FeNi7B4 [Cmm2] by PET-OMat-S (machine-learned potential) → K0 249 GPa
Sr6SnSiNF [#216] by PET-MAD-S 1.6 (machine-learned potential) → K0 41 GPa
CrAg3 [I4/mmm] by HSE → K0 83 GPa
Sc3BiO [Pm-3m] by GGA-PBEsol (remark: doubtful: the cell is unstable against strain in DFT) → K0 101 GPa
Nb3Pd [#223] by HISS → K0 211 GPa
NaBaLaBr6 [P3] by GGA-PBEsol → K0 31 GPa
SrHg4Ge3 [P4/mmm] by HSE → K0 49 GPa
LuTaN2O [P4mm], at 10 GPa by GGA-PBEsol → K0 191 GPa
PbGeBr4 [#10] by rVV10 → K0 20 GPa
beryllium selenide (BeSe) [#164] by DFT-LDA → K0 37 GPa; vs experimental value: BeSe (zinc blende (B3), F-43m): bulk modulus = 92.2 GPa (powder, 300 K)
AgBiTe [#15] by GGA-PBEsol → K0 34 GPa
FeGa2Al6 [P-62m] by HSE12s (remark: doubtful: it relaxed to a cell whose proportions differ from the given one's by over 8%) → K0 73 GPa
Ti4AuTl3 [P4/mmm] by GGA-PBEsol → K0 114 GPa
Ba5As2OTe [#123], in the Ba5Sb2OTe lattice by MACE-MPA-0 (machine-learned potential) → K0 25 GPa
MgScIn6 [#123] by r²SCAN → K0 54 GPa
Cd3Zn2STe4 [#8] by PET-OMat-S (machine-learned potential) → K0 40 GPa